DFT results

Formula & Symmetry & Case & observed & Functional & Result \\
\hline
double perovskite Ca$_{3}$WO$_{6}$ & - & - & formation enthalpy -2930 kJ/mol (298 K, thermochemical tables) & DFT-HSE06 & E$_{f}$ -2.85 eV atom⁻¹ \\
Ca$_{3}$BiI$_{3}$ & #221 & - & - & r2SCAN+rVV10 & E$_{f}$ -1.59 eV atom⁻¹ \\
Cs$_{2}$CoMn$_{2}$S$_{4}$ & #21 & - & - & DFT-r2SCAN & volume 25.9 Å3/atom \\
RbCd$_{2}$SnP$_{3}$ & #40 & nonmagnetic calculation & - & DFT-r2SCAN & volume 27.9 Å3/atom \\